Q: What does DFT-r2SCAN give for calcium copper ruthenate [Im-3, cubic]?
A: The V/N is 10.2 A^3/atom.
In experiments on CaCu3Ru4O12 (Im-3), the volume is 10.25 Å³/atom (diffraction).

Q: What does DFT-r2SCAN give for FeWO4Cl [P4/nmm]?
A: The V/N is 17.0 A^3/atom.

Task: estimate the DFT-r2SCAN result for Se3 U1 V1 [Pnma, orthorhombic].
Answer: V/N 22.6 A^3/atom

Q: What does DFT-r2SCAN give for potassium triselenide [P21212, orthorhombic] (without spin polarization)?
A: The V/N is 30.7 A^3/atom.
In experiments on K2Se3 (Cmc21), the volume is 30.89 Å³/atom (diffraction).

Q: What does DFT-PBE give for F4 K1 Mo1 [Immm, orthorhombic]?
A: The V/N is 17.2 A^3/atom.

Q: What does DFT-r2SCAN give for As1 Cu2 O5 [C2/m, monoclinic]?
A: The V/N is 12.4 A^3/atom.
As measured, As1 Cu2 O5 (Pnnm) has a volume of 13.06 Å³/atom (diffraction).

Task: estimate the DFT-r2SCAN result for Cs1 Li1 S1 [P213, cubic].
Answer: V/N 27.0 A^3/atom

Q: What does r2SCAN+rVV10 give for RbAu2Br7 [P-1]?
A: The V/N is 33.1 A^3/atom.

Task: estimate the r2SCAN+rVV10 result for cubic spinel cadmium indate.
Answer: V/N 13.8 A^3/atom
In experiments on it, the volume is 13.75 Å³/atom (diffraction).

Q: What does r2SCAN+rVV10 give for Ir1 O4 V1 [P21, monoclinic]?
A: The V/N is 9.9 A^3/atom.

Task: estimate the DFT-r2SCAN result for Ba4 Ca1 Sn3 [I4/mcm, tetragonal].
Answer: V/N 42.0 A^3/atom

Task: estimate the DFT-r2SCAN result for Al4 N4 O2 Si1 [R3m, rhombohedral].
Answer: V/N 9.6 A^3/atom

Task: estimate the DFT-r2SCAN result for KNa2AuO2 [Ibam].
Answer: V/N 16.4 A^3/atom
Experiment gives KNa2AuO2 (Pnnm) a volume of 18.71 Å³/atom (diffraction).

Q: What does r2SCAN+rVV10 give for As2 Be2 O7 [Pm, monoclinic]?
A: The V/N is 11.5 A^3/atom.

Task: estimate the r2SCANh result for tetragonal CaTiO3 [I4/mcm].
Answer: V/N 11.1 A^3/atom
Experiment gives CaTiO3 (I4/mcm) a volume of 11.76 Å³/atom (298 K, diffraction).

Q: What does DFT-PBE give for omeiite (OsAs2) [Pnnm, orthorhombic]?
A: The V/N is 17.4 A^3/atom.
Experiment gives it a volume of 16.82 Å³/atom (diffraction).

Task: estimate the r2SCAN+rVV10 result for Cs1 K3 Te1 [Pm-3m, cubic].
Answer: V/N 65.5 A^3/atom

Task: estimate the r2SCAN+U result for Co4Fe5Ge3O16 [Cm].
Answer: V/N 10.6 A^3/atom

Q: What does DFT-r2SCAN give for Ba2BiAcO6 [F-43m]?
A: The V/N is 18.2 A^3/atom.

Task: estimate the r2SCAN+U result for Ni1 O2 Sc1 [R-3m, rhombohedral].
Answer: V/N 12.8 A^3/atom

Q: What does r2SCAN+U give for Mn3 Ni2 O8 [C2/m, monoclinic]?
A: The V/N is 10.0 A^3/atom.

Q: What does DFT-PBE give for BiAsO4 [I41/amd]?
A: The V/N is 14.8 A^3/atom.
Measurements on BiAsO4 (P21/c) find a volume of 13.35 Å³/atom (diffraction).

Task: estimate the DFT-PBE result for F11 Na1 Ni1 Zr2 [C2/m, monoclinic].
Answer: V/N 14.6 A^3/atom
In the lab, it shows a volume of 13.85 Å³/atom (293 K, diffraction).

Task: estimate the r2SCANh result for Ca1 Li1 P1 [Pnma, orthorhombic].
Answer: V/N 23.3 A^3/atom

Task: estimate the DFT-r2SCAN result for Zr2Ti2MoCu [P4/nmm].
Answer: V/N 17.8 A^3/atom

Task: estimate the DFT-HSE06 result for ThClF3 [P-6m2].
Answer: V/N 17.6 A^3/atom

Q: What does DFT-r2SCAN give for O2 S2 Sc2 Ti1 [P63/mmc, hexagonal]?
A: The V/N is 14.1 A^3/atom.

Task: estimate the DFT-PBE result for Bi1 Li7 S2 [I41md, tetragonal].
Answer: V/N 17.1 A^3/atom

Task: estimate the DFT-HSE06 result for Ag2 Mg1 O2 [P41212, tetragonal].
Answer: V/N 14.4 A^3/atom

Task: estimate the DFT-r2SCAN result for YSbAs [P-1].
Answer: V/N 25.5 A^3/atom

Q: What does r2SCAN+rVV10 give for thallium tin triiodide [Cmcm, orthorhombic]?
A: The V/N is 39.4 A^3/atom.

Task: estimate the r2SCAN+rVV10 result for CsMn2Be2As3 [R-3m].
Answer: V/N 21.1 A^3/atom